| Formula | Symmetry | Case | Method | Remark | Result | measured |
|---|---|---|---|---|---|---|
| zinc-blende Si0.5Ge0.5 | F-43m, #216 | - | LDA | - | calculated band gap 0.50 eV | Si0.5Ge0.5 (alloy, amorphous): optical gap = 1.45 eV (film, hydrogenated a-Si,Ge:H, about 50 at.% Ge, glow discharge, Tauc plot) |
| ScGe2SbTe5 | P3m1, #156 | +1.5% biaxial strain parallel to (0001) | rev-vdW-DF2 | - | strain normal to the (0001) plane -1.187 % | - |
| ordered WGe0.2Si1.8 | Imm2, #44 | -3.6% uniaxial strain parallel to [010] | PBEsol | - | density of states within about 0.4 eV of the Fermi level 0.166 states/eV per atom; energy relative to the unstrained cell 21.79 meV/atom; uniaxial stress, positive in tension -14.30 GPa | - |
| GeBi2Se2Te2 | I-4m2, #119 | - | PET-MAD-S 1.6 (machine-learned potential) | - | formation energy -0.12 eV/atom | - |
| Bi2RuFeO6 | R3, #146 | -3% biaxial strain parallel to (11-20) | PBEsol | - | magnetic moment 0.38 μB/atom | - |
| Ni3Cu | Pmmm, #47 | - | PBE | - | calculated band gap 0.00 eV | - |
| PdPb2 | I4/mcm, #140 | -1% biaxial strain parallel to (001) | r2SCAN | - | lattice constant a 6.875 Å; lattice constant c 5.962 Å; density 12.28 g/cm³; mean distance to the nearest neighbour 2.972 Å; shortest distance from Pd to its first shell of neighbours 2.972 Å; longest distance from Pd to its first shell of neighbours 2.981 Å | unstrained PdPb2 (CuAl2 type, I4/mcm): a = 6.849, c = 5.833 Å (X-ray diffraction) |
| alpha-PbO2-type SnO2 | - | - | PBEsol | doubtful | static dielectric constant 13.0 | SnO2 (P42/mnm): static permittivity = 9 (ceramic) |
| PbZnTe2 | P3m1 | on the lattice of PbCdTe2 | PBE | - | mean distance to the nearest neighbour 2.882 Å; mean distance from the Zn site to its 4 nearest neighbours 2.802 Å | - |
| B2SbAs | P-4m2, #115 | - | PET-OMat-S (machine-learned potential) | - | bulk modulus 107 GPa | - |
| Fe3CoNi2 | P4/mmm, #123 | +2% biaxial strain parallel to (001) | r2SCAN | - | density of states within about 0.2 eV of the Fermi level 0.806 states/eV per atom; spin polarisation near the Fermi level -66.05 %; largest spin moment on one atom 2.971 μB | - |
| wurtzite AlSb | - | +0.8% biaxial strain parallel to (0001) | r2SCAN | - | volume 29.9 Å³/atom | unstrained AlSb (F-43m): volume = 28.86 Å³/atom (diffraction) |
| wurtzite CdSe | P63mc, #186 | +1.5% uniaxial strain parallel to [0001] | HSE06@PBE | - | calculated smallest direct gap 1.395 eV | unstrained CdSe (α, P63mc): band gap = 1.74 eV (298 K) |
| SnZnO2 | P21/m | - | HSE06@PBE | - | calculated smallest direct gap 2.228 eV | - |
| ordered Hf0.5Ti0.5OsAs | Amm2, #38 | - | PBEsol | doubtful: the average over energy may be far from the value at the Fermi level itself, and can even change the other way | density of states within about 0.4 eV of the Fermi level 0.560 states/eV per atom | - |
| Sb2GaP2As | Imm2, #44 | with the lattice vectors of In2GaP2As | TPSS | - | density of states within about 0.2 eV of the Fermi level 0.551 states/eV per atom | - |
| β-Ge3N4 | - | +0.5% biaxial strain parallel to (0001) | PET-OMAD-S (machine-learned potential) | - | energy relative to the unstrained cell 0.771 meV/atom; mean in-plane stress, positive in tension 1.985 GPa | - |
| ordered HfSi1.5Ge0.5C2 | R3m, #160 | (0001) biaxial strain, ε_∥ = +3%, ε_⊥ = 0 | PBE | - | density of states within about 0.2 eV of the Fermi level 0.169 states/eV per atom | - |
| HfZr2N3 | P-3m1 | - | PET-OMAD-S (machine-learned potential) | - | bulk modulus 251 GPa | - |
| WCoAs | P4/nmm, #129 | - | r2SCAN | - | density of states within about 0.2 eV of the Fermi level 0.516 states/eV per atom; spin polarisation near the Fermi level 1.53 %; largest spin moment on one atom 0.590 μB | - |
| LiNa2SbI6 | P4/m | - | PBE | - | lowest optical phonon at the zone centre (negative if imaginary) -70.37 cm⁻¹ | - |
| Ca4AsBiO | I4mm, #107 | - | PBE | without LO-TO splitting | highest zone-center phonon 336 cm-1 | - |
| rock-salt TiN | Fm-3m, #225 | uniaxial ε_[111] = +1.6%, ε_⊥ = 0 | r2SCAN | - | calculated band gap 0.00 eV | unstrained TiN (rock-salt (B1), Fm-3m): band gap = 0 eV (a metal, no gap) |
| InN | Fm-3m, #225 | with the lattice vectors of PrN | PBE | - | Poisson's ratio (Hill average) 0.221 | - |